DFT results

crystal; symmetry; system; method; result; expt.
OsTlBr6 (osmium thallium bromide); No. 166; -; r2SCANh; calculated band-gap energy 1.39 eV; -
pyrite-type SiO2; -; -; DFT (PBEsol); volume per atom 7.4 A^3/atom; SiO2 (P3221): volume 12.56 Å³/atom (diffraction)
AlB2-type TaB2; No. 191; -0.5% [0001] uniaxial strain; MVS; calculated band-gap energy 0.00 eV; unstrained TaB2 (P6/mmm): band gap 0 eV (metallic, no gap)
CaCdPH; No. 166; -; MS-B86bl; calculated minimum direct band gap 2.038 eV; -
TlPbI3 (thallium lead iodide); No. 63; +3.6% isotropic strain within the (001) plane; DFT (PBEsol); volume per atom 41.3 A^3/atom; unstrained TlPbI3 (Cmcm): volume 40.81 Å³/atom (diffraction)
La-Co compound La2Co17; No. 166; -; DFT (PBEsol); "ρ_calc 8.912 g cm⁻³; mean NN distance 2.418 angstrom; cell parameter a 8.288 angstrom; unit-cell edge length c 12.03 angstrom; mean first-shell distance at the Co site 2.476 angstrom"; -
Al2BAs3; No. 44; -; GW (G₀W₀@r2SCAN); calculated band-gap energy 1.50 eV; -
Mn8Ge (manganese germanide); No. 139; -0.8% isotropic strain within the (001) plane; HSEsol; calculated band-gap energy 0.00 eV; -